compound; symmetry; case; theory; modulus of rigidity [GPa]; elastic modulus [GPa]; experimental value
AlV; Cmmm, orthorhombic; no spin; r2SCAN meta-GGA; 85; 216; -
NaAgBr2; R-3m; -; GGA-PBE; 8.1; 22; -
TlSbTeSe; P21/c; -; r2SCAN meta-GGA; 10; 25; -
NbNaB4; Immm, orthorhombic; -; GGA-PBE; 152; 351; -
Tb2BaO4; Pnma, orthorhombic; -; r²SCAN+rVV10; 64; 164; -
MnSiO4; C2/m, monoclinic; -; r²SCAN+U; 73; 191; -
L12 Pt3Y; -; -; GGA-PBE; 71; 188; -
Hg3Ag2Pd7Te4; P2/m, monoclinic; -; r²SCAN+rVV10; 25; 69; -
Co2HoGe2; I4/mmm, tetragonal; -; GGA-PBE; 71; 180; -
CaCu5-type lanthanum pentanickel; P6/mmm, hexagonal; -; r2SCAN meta-GGA; 62; 164; shear modulus 62.34 GPa (polycrystal, 0 K, resonant ultrasound), Young's modulus 162.8 GPa (0 K, resonant ultrasound)
orthorhombic perovskite cadmium metastannate; -; -; r2SCAN meta-GGA; 83; 216; -
Y2SbO2; I4/mmm, tetragonal; -; r2SCAN meta-GGA; 36; 93; -